Calculated properties

Compound; Space group; Method; Result; observed
monoclinic SnTl2S3; C2/m, #12; vdW-DF3-opt2; calculated least direct gap 0.70 eV; band gap 1.44 eV (monoclinic)
monoclinic CuCaP2O7; P21/c, #14; RPBE; formation energy -2.02 eV per atom; -
gupeiite (triiron silicide); -; PBEsol; "longitudinal speed of sound 6.90 km/s; transverse speed of sound 3.81 km/s; Debye temperature 567 K"; Debye temperature 435 K
garnet-type Al2Co3Si3O12; -; PBE; volume 9.6 Å³ per atom; volume 9.40 Å³/atom (diffraction)
cubic terbium iron garnet; Ia-3d, #230; HSE06+D3; formation energy -2.57 eV per atom; -
langbeinite-type thallium cadmium sulfate; -; r2SCAN+D4; volume 14.4 Å³ per atom; volume 14.69 Å³/atom (diffraction)
hexagonal hafnium diboride; -; PBE; "lattice constant a 3.146 Å; lattice constant c 3.493 Å"; a = 3.142, c = 3.476 Å
CuSO4; Pnma; HSE06+D3; calculated band gap 3.80 eV; -
zinc-blende InAs; F-43m; LAK; "elastic constant C33 78.6 GPa; elastic constant C44 37.4 GPa; elastic constant C66 37.4 GPa"; C44 39.5 GPa (cubic, single crystal, 298 K)
olivine-type Cd2GeO4; Pnma; rev-vdW-DF2; formation energy -1.47 eV per atom; -
orthorhombic copper zinc silicon sulfide; Pmn21, #31; r2SCAN+D4; calculated band gap 1.85 eV; band gap 3.04 eV (orthorhombic, wurtzite-derived)
distorted-rutile niobium dioxide; I41/a, #88; r2SCAN+D3; "lattice constant a 13.694 Å; lattice constant c 5.978 Å"; a = 13.696, c = 5.981 Å (diffraction)